r2SCAN run on zinc-blende GaP in F-43m, (110) surface, 3.9 Å film finished: IP = 5.89 eV [experiment: ionisation energy 6.01 eV ((110) face)]
PBEsol run on MnNiTe2 in P-3m1, (10-10) surface, 13.9 Å film finished: electron work function = 4.67 eV
r2SCAN run on ordered Al0.5Ga0.5P0.25Sb0.75 in #38 (remark: doubtful) finished: average electron effective mass = 0.15 m₀
PBEsol run on Zr2HfN3 in #187 finished: lattice parameter a = 3.149 Å, cell parameter along the c axis = 16.28 Å
LDA run on ordered HfSe1.5Te0.5 in #156, v_Se⁰ (site 3 of 3), 24-atom cell, chemical potentials of the pure elements (remark: doubtful: it includes the strain energy of another functional's geometry) finished: defect formation enthalpy ΔH_f = 4.24 eV
PBE run on ordered Ge1.5Si1.5N4 in #174, Bi_Ge, 1 of 6 replaced (remark: doubtful) finished: net spin magnetization integrated over the cell = 0.333 Bohr magnetons, largest atomic spin magnetic moment = 0.048 Bohr magnetons
LDA run on beta-Sn(101) surface, d_slab = 22.7 Å finished: density of states within about 0.2 eV of the Fermi energy = 0.481 states/eV per atom
HSE06@PBE run on ordered Ga0.2Al0.8As0.6Sb0.4 in #8 finished: calculated maximum gap around the Fermi energy = 1.475 eV, calculated energy gap between occupied and unoccupied states = 1.475 eV
PBE run on CoPtNi in Imm2, (010) surface, 3.6 Å film finished: net spin moment = 1.08 μ_B/atom
r2SCAN run on Ga8CoY2 in #123, v_Ga⁰ (site 2 of 3), 33-atom supercell finished: density of states within about 0.4 eV of the Fermi energy = 0.310 states/eV per atom
r2SCAN run on Zn3CdHg2S6 in P1 finished: hole effective mass (harmonic mean over directions) = 0.353 m₀, excess enthalpy over a mechanical mixture of Cm ZnHgS2 and Cm ZnCdS2 = -0.180 meV/atom
PBE run on PdPt in #12 finished: density of states within about 0.2 eV of the Fermi energy = 1.976 states/eV per atom, mean magnitude of the group velocity on the Fermi surface = 2.823 10⁵ m/s
PBE+D3(BJ) run on LuCl3 in C2/m finished: ΔH_f = -2.37 eV atom⁻¹ [experiment: formation enthalpy -226 kcal/mol (298 K, critical evaluation of experiments)]
PBE run on Mg3SSeTe in #156 finished: lattice parameter a = 4.277 Å, cell parameter along the c axis = 10.55 Å, calculated density = 3.096 g/cm³, average nearest-neighbor distance = 2.567 Å, shortest nearest-neighbor distance = 2.462 Å
r2SCAN run on antifluorite Mg2Ge, Sn_Ge, 1 of 16 replaced finished: substitutional energy = 0.45 eV
PBEsol run on MgZn4O5 in I-4 finished: lattice parameter a = 7.196 Å, cell parameter along the c axis = 4.552 Å